Simulation summary

strontium squarate in I4/mcm by r²SCAN => modulus of elasticity in shear 30 GPa, Young's modulus 77 GPa
SrZnBr4 in I41/a by r²SCAN => V/N 30.2 A^3/atom
lithium nickel vanadate in Imma by r²SCAN+U => modulus of elasticity in shear 72 GPa, Young's modulus 183 GPa
Nb2V3Si4 in P21/c, (102) surface by r²SCAN => γ_surf 2.21 J/m^2
HgMg₃S₄ in Pmn2₁, temperature: 300 by Boltzmann equation in r²SCAN => average lattice thermal conductivity at 300 K from the Boltzmann transport equation with r2SCAN 3.92 W m⁻¹ K⁻¹, lattice contribution to the thermal conductivity along the least conducting axis at 300 K, calculated by solving the BTE with the r²SCAN functional 3.37 W m⁻¹ K⁻¹, r2SCAN Boltzmann-transport lattice thermal conductivity anisotropy (highest/lowest direction) at 300 K 1.25, mode-averaged phonon linewidth normalized by frequency at 300 K with the r2SCAN meta-GGA 1.9 %, wave-like tunneling fraction of the lattice thermal conductivity at 300 K calculated with r2SCAN 5.23 %
quadruple perovskite Cu₃Fe₄O₁₂Tm in Im-3 by r²SCAN, with independent particles => extinction coefficient k of the film at 193 nm 0.66, real part of the film's complex refractive index at 193 nm 1.62
BiLuTe₃ in R3m by r²SCAN+rVV10 => magnetic moment 0.00 μB/atom
brunogeierite (iron orthogermanate) by r²SCAN => theoretical bandgap energy 0.00 eV; vs experimental value: optical gap = 2.3 eV (spinel, single crystal, approximate, optical absorption edge)
Bi₃S₂Se₂ in C2/m by r²SCAN => magnetic moment 0.00 μB/atom
zircon-type hafnium silicate by r²SCAN => r2SCAN electronic dielectric constant 3.71; vs experimental value: HfSiO4 (phase not stated): electronic permittivity = 3.8
elpasolite cesium silver antimony chloride by r²SCAN+rVV10 => compression modulus 32 GPa
monoclinic lanthanum tantalate by r²SCANh => theoretical bandgap energy 4.87 eV
Al₄S₂Se₃ in C2/m by isotropic Eliashberg theory in r²SCAN => isotropic Eliashberg Tc 0.2 K
Sb4Te2Se in R-3m, (10-14) surface by r²SCAN+D4 => γ_surf 0.45 J/m^2
O₃SnZr in R-3 by r²SCAN => compression modulus 30 GPa
TbFeAl in Amm2 by r²SCAN (remark: 4f moments left out) => highest magnetic moment on any atom 2.84 μB, saturation magnetization 0.15 T, abs((N_↑ − N_↓)/(N_↑ + N_↓)) at EF 4 %, energy advantage of parallel spin alignment over the best alternative arrangement -11 meV per magnetic atom; vs experimental value: TbFeAl (MgZn2 type, P63/mmc): saturation moment per atom = 2.15 μB
zinc tetracyanoborate in P-3m1 by r²SCAN+rVV10 => ρ 1.73 g/cc, ΔE vs. competing phases 556 meV per atom, E_coh 5.80 eV/atom
N₆Ta₅ in P6₃/mcm by r²SCAN, at 300 K with vibrations => mean atomic volume at T = 300 K (r²SCAN, lattice vibrations included) 11.12 A^3/atom; vs experimental value: volume = 10.92 Å³/atom (diffraction)
Sr14Nb6O29 in P1 by r²SCAN+rVV10 => enthalpy of formation -3.20 eV/atom
Al₃GaN₄ in Pm by r²SCAN => enthalpy of formation -1.39 eV/atom
Al₆Ba₅O₁₄ in Cmc2₁, temperature: 300 by Boltzmann equation in PBEsol => mean κL at 300 K (BTE, PBEsol) 2.54 W m⁻¹ K⁻¹, smallest principal value of the PBEsol BTE lattice thermal conductivity tensor at 300 K 2.12 W m⁻¹ K⁻¹, ratio of highest to lowest directional lattice thermal conductivity at 300 K from the Boltzmann transport equation with PBEsol 1.39, mean relative phonon linewidth at 300 K (BTE, PBEsol) 1.94 %, interband tunnelling share of κ_lat at 300 K (Boltzmann equation, PBEsol functional) 20.90 %
Ca₄Se₃Te in R3m by G0W0 with spin-orbit coupling => theoretical bandgap energy 3.77 eV
FGdMoO₄ in P2₁/c by Boltzmann equation in r²SCAN+U (remark: without scattering by spins) => lattice thermal conductivity anisotropy κ_max/κ_min at 300 K (r2SCAN+U, BTE) 1.32, minimum over directions of the lattice thermal conductivity κl at 300 K from Boltzmann transport using r2SCAN with a Hubbard U correction 1.86 W m⁻¹ K⁻¹, r2SCAN+U direction-averaged lattice thermal conductivity κL at 300 K 2.11 W m⁻¹ K⁻¹
chalcopyrite silver aluminum telluride, temperature: 300, grain: 20, mass of: Ag, mass: 6.9 by Boltzmann equation in r²SCAN, with Ag's mass set to 6.9 => Tr(κph)/3 at T = 300 K from the phonon Boltzmann equation at the r2SCAN level, with one atomic species assigned a different mass 4.20 W m⁻¹ K⁻¹, lattice thermal conductivity along the most conductive direction at 300 K (BTE, r2SCAN, atomic mass of one element changed) 4.30 W m⁻¹ K⁻¹, lattice thermal conductivity along the least conductive direction at 300 K (BTE, r2SCAN, one element's atomic mass modified) 4.00 W m⁻¹ K⁻¹, κL,max/κL,min at 300 K (r²SCAN, BTE, mass of one element modified) 1.08, direction-averaged κL at 300 K without isotope scattering (r2SCAN phonon BTE, modified atomic mass for one element) 4.28 W m⁻¹ K⁻¹, mean fractional linewidth ⟨Γ/ω⟩ at T = 300 K from the phonon BTE (r2SCAN, one element assigned a different mass) 3.26 %